monoclinic GaIn3PAs3 (space group Cm, no. 8) (-2% biaxial strain in the (001) plane) was studied in DFT (r2SCAN), where its volume per atom equals 25.7 Å³ per atom.

Within PET-MAD-S 1.6 (machine-learned potential), wurtzite ZnTe is found to have a volume per atom of 28.5 Å³ per atom. Experimentally, it has a volume of 27.59 Å³/atom (diffraction).

Within DFT (r2SCAN), tetragonal AgPd3Sc2 (space group P4mm, no. 99) (+1% biaxial strain in the (001) plane) is found to have a volume per atom of 17.5 Å³ per atom.

Within PET-MAD-S 1.6 (machine-learned potential), rhombohedral Co3NiGe3Si (space group R3, no. 146) (-0.8% biaxial strain in the (10-10) plane) is found to have a volume per atom of 11.6 Å³ per atom.